DFT results

Calculations on the (310) surface of Sn3O4 (tritin tetraoxide) (P21/c) with DFT-r2SCAN yield a surface energy σ of 0.6 J/m2. With r2SCAN+rVV10, we obtain for Tl15Sr16AuBr32Cl16 (P1) a calculated band gap of 3.7 eV. With DFT-r2SCAN, we obtain for In2Si2O5 (Iba2) (NM calculation) a ΔEf of -2.2 eV atom⁻¹. Calculations on Zn15SnP8N24 (P1) with r2SCANh yield a calculated band gap of 2.1 eV. With DFT-r2SCAN, we obtain for Rh2Au2Zn3 (I4/mmm) a ΔEf of -0.4 eV atom⁻¹. With DFT-r2SCAN, we obtain for V3P (P42/n) a shear modulus G of 99 GPa and a Young's modulus of elasticity of 257 GPa. With HSEsol, we obtain for HfOS (hafnium oxysulfide) (P4/nmm) a calculated lowest direct bandgap of 1.80 eV, a calculated band gap in the presence of spin-orbit coupling of 1.68 eV, a density of 9.56 g/cm³ and an E_hull (compound itself excluded from the hull) of 12 meV per atom. Calculations on Sm3Ru2Ge4 (C2/m) with DFT-r2SCAN (remark: 4f moments left out) yield a total magnetic moment per atom of 0.0 Bohr magnetons per atom. With DFT-r2SCAN, we obtain for Os4ZnGa6Si (P2) a total magnetic moment per atom of 0.0 Bohr magnetons per atom. With DFT-r2SCAN, we obtain for the (111) surface of GaTaO4 (gallium orthotantalate) (Pbcn) a surface energy σ of 1.3 J/m2. Calculations on trirutile-type nickel(II) antimonate with DFT-HSE06 yield a highest magnetic moment on any atom of 1.73 Bohr magnetons, a saturation magnetization of 0.00 T and an energy by which FM order is favored over the best competing order of -5 meV per magnetic atom. As measured, it has an ordered moment of 1.6 μB (for Ni, 1.5 K, neutron powder diffraction). With DFT-r2SCAN, we obtain for Co2Ni3Be4Si2 (101) (Immm) a surface energy σ of 2.3 J/m2. With DFT-r2SCAN, we obtain for NiZrTe2 (P3m1) a ΔEf of -0.9 eV atom⁻¹. With r2SCAN+rVV10, we obtain for the (114) surface of HgBeTe2 (I-42d) a surface energy σ of 0.5 J/m2. Calculations on In2AlN3 (Cmc21) with a fit to the RPA's screening (on r2SCAN's bands) yield a screening wave vector of 1.35 Å⁻¹. Calculations on TiCoSi (Pnma) with DFT-PBEsol yield a K0 of 198 GPa. Calculations on Fe7Co4Ga (P-1) with DFT-r2SCAN yield a mean atomic volume of 12 Å³ per atom. Calculations on Th2HfSe6 (P-31m) with r2SCAN+rVV10 yield a density of 6.74 g/cm³, an E_hull (compound itself excluded from the hull) of 128 meV per atom and an atomisation energy per atom of 5.70 eV atom⁻¹. Calculations on Zr2MoCN (110) (P4/nmm) with DFT-r2SCAN yield a surface energy σ of 1.9 J/m2. Calculations on Lu6Nb3C8 (P-31m) (pair: Lu Nb) with a learned potential, in random cells that it relaxed and DFT didn't yield a MLFF-predicted energy of ordering for MLFF-relaxed structures not relaxed in DFT of 6 meV per atom. With r2SCAN+rVV10, we obtain for LaTi2Bi2O2 (P4/nmm) a ΔEf of -1.9 eV atom⁻¹. With DFT-HSE06, we obtain for ZnAl2Te4 (zinc aluminum telluride) (Ama2) a calculated band gap of 1.8 eV. With the study of doping limits (r2SCAN, against HSE06's band edges), we obtain for Ca7PbO8 (Fm-3m) a p-type pinning energy relative to the VBM of 0.56 eV and an n-type doping limit below the CBM of 2.21 eV. Calculations on Au3AsS3 (R3c) with DFT-HSE06 yield a calculated band gap of 2.3 eV.